DFT results

According to HSE, alpha-cristobalite silica(001) surface (8.9 Å film) has an EA of 4.03 eV. Experiment gives SiO2 (amorphous) an electron affinity of 0.9 eV (300 K, approximate).
At the rSCAN level, AlB2P2Sb(11-20) surface [P3m1, no. 156] (3.6 Å film) shows an ionization energy of 5.57 eV.
According to r²SCAN, the Ru-Pt compound RuPt [P-6m2, no. 187] has an average volume per atom of 14.5 A^3/atom.
According to PET-MAD-S 1.6 (machine-learned potential), Al3Ga3AsP5 [Cm, no. 8] has an incompressibility of 77 GPa.
According to LDA, the Pt-Sn compound PtSn4 [Ccce, no. 68] (remark: doubtful: it includes the strain energy of another functional's geometry) has an E_form of -0.31 eV per atom.
According to GGA-PBEsol, theta-alumina(100) surface [C2/m, no. 12] (17.2 Å film) has an ionization energy of 6.86 eV.
At the GGA-PBEsol level, As at the Ge position in Si4GeC3 [P-43m, no. 215] (1 in 4) (remark: doubtful: it includes the strain energy of another functional's geometry) shows an energy of substitution of -1.50 eV.
According to revTPSS, B substituting for C (next to 3 Si and 1 Sn) in GeSiCSn [Pm] (8.33% B) has a DOS within ~0.4 eV of EF of 0.084 states/eV per atom.
According to LDA, a thin film exposing the (110) face of hafnium carbide (about 10 Å thick) has an a-axis length of 3.238 Å, a unit cell dimension b of 4.579 Å, an avg. NN distance rNN of 2.200 Å and a thickness excluding van der Waals radii of 7.927 Å.
At the GGA-PBE level, Cl at the S position in scandium monosulfide [R-3m, no. 166] (under +3% of biaxial strain in the (111) plane, 1 in 16) shows an energy of substitution of 1.27 eV.
At the GGA-PBEsol level, the (110) surface plane of W-Mo compound W6Mo [C2/m, no. 12] (13.0 Å film) shows an avg. NN distance rNN of 2.646 Å, a slab thickness d between the centres of the outermost atoms of 11.98 Å and a shortest interatomic distance d_min of 2.527 Å.
At the GGA-PBE level, a neutral missing C atom in lutetium nickel borocarbide [I4/mmm, no. 139] (30-atom cell, from the pure elements) (remark: doubtful: it includes the strain energy of another functional's geometry) shows a defect formation energy of 0.65 eV.
At the GGA-PBEsol level, SrPb2BaHF7 [Amm2, no. 38] shows an electron effective mass m* of 0.63 m0.
According to PBE+D3(BJ), a freestanding sheet of ZrSeTe [P3m1, no. 156] (1 layer) (remark: doubtful) has a work function of 4.87 eV.
According to GGA-PBEsol, N at the O position (next to 1 W) in ordered W0.5Mo0.5O3 [P4/nmm, no. 129] (1 in 24) has a M_tot per cell of 1 Bohr magnetons and a maximum site-projected spin moment of 0.421 Bohr magnetons.
At the PBE+D3 level, tin disulfide(110) surface [I-42d, no. 122] (6.5 Å film) (remark: doubtful: it includes the strain energy of another functional's geometry) shows an E_surf of 0.69 J/m^2.
According to GGA-PBEsol, Zr at the W position (site 2 of 3) in ordered W0.75Mo0.25B2 [P3m1, no. 156] (16.7% Zr) (remark: doubtful: the average over energy may be far from the value at the Fermi level itself, and can even change the other way) has a DOS within ~0.4 eV of EF of 0.263 states/eV per atom.
At the r²SCAN level, a neutral missing In atom in ordered Ga0.5In0.5N [P3m1, no. 156] (36-atom cell) shows a calculated largest energy gap near the Fermi level of 0.382 eV and a calculated E_gap (HOMO-LUMO) of 0.382 eV. When Ga0.5In0.5N (alloy, wurtzite, P63mc) is measured, the band gap is 1.75 eV (film, 295 K, optical absorption).
At the RPBE+D3 level, the (110) surface of LiZnN [F-43m] (7.0 Å film) shows a calculated Eg^dir of 0.476 eV. Experimentally, bulk LiZnN (F-43m) has a band gap of 1.98 eV (photoacoustic spectroscopy).
According to LDA, the (110) surface plane of Ti-Au compound TiAu2 [I4/mmm, no. 139] (7.2 Å film) has a calculated E_gap of 0.00 eV.
At the HSE06@PBE level, a thin film exposing the (100) face of gallium oxide (about 12 Å thick) shows a calculated E_gap of 3.97 eV.
According to LDA, lanthanum niobate(001) surface [I4_1/a, no. 88] (5.9 Å film) has an ionization energy of 7.13 eV.
At the SevenNet-0 (machine-learned potential) level, NaLiO8Cl2 [Amm2] shows an E_form of -0.58 eV per atom.
At the r²SCAN level, Bi substituting for Pb (site 3 of 3) in Pb6SeTe5 [P-3m1] (1 in 18) shows a calculated largest energy gap near the Fermi level of 0.834 eV and a calculated E_gap (HOMO-LUMO) of 0.000 eV.
According to PBE0@PBE, wurtzite ZnS [P63mc] has a calculated E_gap of 3.96 eV. Measurements on ZnS (P63mc) find a band gap of 3.91 eV (2H, 2 K, gap at Gamma).
At the GGA-PBE level, TiZr2N3 (titanium zirconium nitride) [P-3m1, no. 164] shows an a-axis length of 3.178 Å and a length of lattice vector c of 7.745 Å.
At the GGA-PBE level, the (110) surface of chalcopyrite CuGaS2 [I-42d] (7.5 Å film) shows an EA of 3.86 eV.
According to revPBE, ScTaN2O [Cmmm, no. 65] (remark: doubtful: it includes the strain energy of another functional's geometry) has an E_form of -1.76 eV per atom.
According to GGA-PBEsol, NbSbF(11-20) surface [R3m, no. 160] (6.1 Å film) has an E_surf of 0.32 J/m^2.
At the PW91 level, Ta3Cu [Pm-3m] shows a DOS within ~0.2 eV of EF of 1.160 states/eV per atom and a mean carrier speed at the Fermi energy of 3.849 10⁵ m/s.
According to GGA-PBE, TaNbAsP [Imm2, no. 44] (remark: doubtful) has a mean carrier speed at the Fermi energy of 3.220 10⁵ m/s.
At the r²SCAN level, HfZr7C2N6 [Pm, no. 6] shows an average nearest-neighbor distance around Hf (CN = 6) of 2.252 Å and an average nearest-neighbor distance around Zr (CN = 6) of 2.314 Å.